Computed values

Compound; Space group; Case; expt.; Functional; Remark; Result
NaCl; -; at 3 GPa; NaCl (Fm-3m) at ambient pressure: volume = 22.19 Å³/atom (diffraction); GGA-PBE; -; volume per atom 20.8 Å^3/atom
Ni3Cu2Al5; P4/mmm; +1.5% uniaxial strain along [110]; -; SCAN; doubtful: the k-mesh, or the interpolation on it, may be too coarse; density of states N(E) averaged over approximately EF ± 0.2 eV 0.258 states/eV per atom
KMnF5; Cmce; -; -; PBE+U; -; "cell length a 11.41 angstrom; lattice parameter b 9.016 angstrom; c 9.169 angstrom"
Mn3SnC; Pm-3m; -; saturation moment per atom = 0.234 μB (cubic antiperovskite, powder, 5 K, SQUID magnetization); GGA-PBEsol; -; magnetization M 0.60 Bohr magnetons per atom